Formula & Space group & Case & Theory & Remark & Ionization potential [eV] & observed \\
\hline
3R-WS$_{2}$ & - & free-standing 2D crystal, thickness of 2 layers & PBE0 & doubtful & 5.9 & WS2 (R3m): ionisation energy = 5.74 eV (film, 1 layer) \\
Ge1 O4 Zr1 & I$\bar{4}$m2 & (100) surface, 3.9 Å thick film & DFT-PBE & - & 7.7 & - \\
B1 Ga1 N2 & P3m1 & (11$\bar{2}$0) surface, 8.6 Å thick film & vdW-DF-cx & - & 5.2 & - \\
GeSb2Te4 & - & sheet & HSE06@PBE & doubtful & 4.7 & - \\
C1 Ge7 & Cm & (010) surface, 7.6 Å thick film & DFT-PBEsol & - & 4.6 & - \\
Li2CaSiO4 & I-42m & (100) surface, 7.5 Å film & DFT (r2SCAN) & - & 7.2 & - \\
CuPt-ordered GaP$_{0.5}$As$_{0.5}$ & R3m & (11$\bar{2}$0) surface, 8.0 Å thick film & DFT (LDA) & - & 5.2 & - \\
InGaAlN3 & P21 & (001) surface, 14.7 Å film & rVV10 & - & 6.3 & - \\